Q: What does r²SCAN give for AgBC4N4 in P-43m (remark: without LO-TO splitting)?
A: The ω_max(Γ) is 2321 cm-1.

Q: What does GGA-PBEsol give for ScNbO4 in Pnc2?
A: The E_form is -3.14 eV/atom.

Task: estimate the N12 result for ordered Hf0.75Zr0.25Se2 in P-3m1 (P = 1 GPa).
Answer: calculated band-gap energy 0.23 eV

Task: estimate the r²SCAN result for HfZrLiAg in P4mm.
Answer: E_form -0.01 eV/atom

Task: estimate the r²SCAN result for Y2OSeF2 in R-3m.
Answer: ρ 5.515 g/cm3, average nearest-neighbor distance 2.379 Å, a 3.905 Å, unit cell dimension c 42.51 Å and average first-shell bond length around the Y site 2.343 Å

Task: estimate the LDA result for Y2HfIn2 in Immm.
Answer: average DOS within approximately ±0.2 eV of the Fermi level 1.111 states/eV per atom

Task: estimate the HSE result for NiCu2In4 in R-3m (cell parameters taken from NiAu2In4) (remark: without LO-TO splitting).
Answer: ω_max(Γ) 183 cm-1

Task: estimate the Stillinger-Weber (force field) result for Cd5HgTe6 in P31m.
Answer: transverse sound velocity vt of the polycrystalline aggregate 1.744 km s⁻¹ and Debye characteristic temperature from elastic data 179.3 K

Task: estimate the LDA (VWN) result for YFCl2 in P63/mmc.
Answer: calculated band-gap energy 4.26 eV

Task: estimate the GGA-PBEsol result for NiGe in Pmmn (remark: without LO-TO splitting).
Answer: ω_max(Γ) 277 cm-1

Task: estimate the MACE-MPA-0 (machine-learned potential) result for CsHI2 in I4/mcm (remark: without LO-TO splitting).
Answer: ω_max(Γ) 866 cm-1

Q: What does r²SCAN+D3(BJ) give for Rb3SeF in Pm-3m?
A: The mean atomic volume is 30.3 Å³/atom.

Q: What does MACE-MPA-0 (machine-learned potential) give for Mg3IrNi2In3 in P-62m?
A: The E_form is -0.17 eV/atom.

Task: estimate the r²SCAN result for Zn2ScPd2 in C2/m (remark: without LO-TO splitting).
Answer: ω_max(Γ) 227 cm-1

Q: What does PET-OMAD-S (machine-learned potential) give for Ag4Br3I in Pm-3m?
A: The maximum zone-centre vibrational frequency of the computational cell is 132.9 cm-1.

Q: What does mBEEF give for Ba2SrO3 in Immm (remark: doubtful)?
A: The harmonic mean of the directional hole effective masses is 1.033 m0.

Task: estimate the GGA-PBEsol result for ZnSnCl6 in R-3.
Answer: effective mass of electrons 0.48 m0

Task: estimate the rMS-RPBEl result for CoInSn4 in P4/mmm.
Answer: E_form 0.03 eV/atom

Q: What does GGA-PBEsol give for ZrV5 in P2/m?
A: The mean atomic volume is 14.4 Å³/atom.

Q: What does HISS give for Ba2ScO3 in Immm (+1.5% uniaxial strain along [001]) (remark: without LO-TO splitting)?
A: The ω_max(Γ) is 482 cm-1.

Q: What does TASK give for Ca2PI in R3m?
A: The effective mass of electrons is 0.67 m0.

Q: What does LDA give for HfRuAl2 in F-43m?
A: The E_form is -0.49 eV/atom.

Task: estimate the HSE result for kesterite Cu2ZnGeS4 in I-4.
Answer: a 5.355 Å, unit cell dimension c 10.56 Å, ρ 4.314 g/cm3, average nearest-neighbor distance 2.275 Å, d_min(Zn–first shell) 2.342 Å and maximum distance from Zn to its first-shell neighbors 2.342 Å
Experiment gives it a = 5.342, c = 10.51 Å (X-ray diffraction). Experiment gives Cu2ZnGeS4 (wurtz-stannite, Pmn21) a density of 4.346 g/cm³ (300 K, X-ray).

Task: estimate the GFN1-xTB (tight binding) result for ordered PbSe0.5Te0.5 in R-3m (+1.5% isotropic strain within the (0001) plane).
Answer: lowest zone-centre optic mode frequency (negative when imaginary) -62.05 cm-1

Task: estimate the BEEF-vdW result for HfVSi2O7 in C2 (P = 4.5 GPa).
Answer: magnetic moment 0.27 μB/atom

Task: estimate the GGA-PBEsol result for LiNbO3-type MgTiO3 in R3c.
Answer: harmonic mean of the directional hole effective masses 1.851 m0, GH 84.91 GPa, Young's modulus (Voigt–Reuss–Hill average) 218.8 GPa, elastic stiffness c11 320.5 GPa and elastic stiffness c12 129.7 GPa

Q: What does HSE give for TlTeH in P-1?
A: The calculated band-gap energy is 0.35 eV.

Task: estimate the HSE06+D3(BJ) result for SiTe in Cmc21.
Answer: lowest zone-centre optic mode frequency (negative when imaginary) 63.29 cm-1

Q: What does LDA (VWN) give for CoSi in Pnma (+1.2% isotropic strain within the (001) plane)?
A: The calculated band-gap energy is 0.00 eV.

Q: What does rVV10 give for Sn3S2Se4 in P-3m1 (+1.5% isotropic strain within the (0001) plane) (remark: doubtful: it relaxed to a cell whose proportions differ from the given one's by over 8%)?
A: The mean atomic volume is 26.1 Å³/atom.

Task: estimate the r²SCAN result for AlRhF6 in R-3.
Answer: E_form -2.80 eV/atom

Task: estimate the r²SCAN result for GaAlB2Sb4 in Amm2.
Answer: E_form 0.22 eV/atom